AlGa$_2$PAs$_2$ (Pm), -2% biaxial strain in the (001) plane; HSE06@PBE; calculated smallest direct gap: 1.799 eV
PtSnS$_2$Se$_2$ (C2/m); LDA; calculated smallest direct gap: 0.895 eV
PbAg$_4$SrO$_4$ (C2), -3% biaxial strain in the (010) plane; HSE06; calculated smallest direct gap: 2.986 eV
ordered GaTe$_{0.5}$Se$_{0.5}$, atomically thin sheet, +1.5% uniaxial strain along a shortest lattice vector; HSE06; calculated smallest direct gap: 1.903 eV
ordered Sn$_{0.5}$Si$_{0.5}$C (P6$_3$mc), -0.5% uniaxial strain along [0001]; PBEsol; calculated smallest direct gap: 2.102 eV
ZrSi$_2$O$_6$ (C2); GW (G0W0@PBE); calculated smallest direct gap: 7.670 eV
ordered Sn$_{0.5}$Si$_{0.5}$O$_2$ (C222$_1$), +1% biaxial strain in the (001) plane; HSE06@PBE; calculated smallest direct gap: 4.870 eV
tungsten disulfide (WS$_2$), atomically thin sheet; PBE0@PBE; calculated smallest direct gap: 2.970 eV
MoW$_3$SSe$_7$ (P3m1); LDA; calculated smallest direct gap: 1.291 eV
zinc silicon nitride (ZnSiN$_2$) (R3m); HSE06@PBE; calculated smallest direct gap: 2.056 eV
Al$_2$YLaO$_6$ (P4/mmm); LDA; calculated smallest direct gap: 3.467 eV
HfTiSi2O8 (Pmmm); PBE; calculated smallest direct gap: 1.581 eV
antifluorite sodium oxide, +2.4% biaxial strain in the (110) plane; HSE06@PBE; calculated smallest direct gap: 3.320 eV
copper(I) vanadate (Cu$_3$VO$_4$) (I$\bar{4}$2m); HSE06+D3(BJ); calculated smallest direct gap: 2.000 eV; vs experimental value: optical gap = 1.17 eV (roughly, at an unstated temperature, by diffuse reflectance, on a powder)
hexagonal molybdenum ditelluride, -2% uniaxial strain along [11-20]; LDA; calculated smallest direct gap: 1.046 eV; vs experimental value: MoTe2 (P63/mmc): smallest direct gap = 1.06 eV (roughly, as the A exciton's energy, at an unstated temperature, by spectroscopic ellipsometry, on exfoliated multilayer flakes)
Al$_2$Ru (Fddd), +2% uniaxial strain along [100]; r2SCAN0; calculated smallest direct gap: 2.508 eV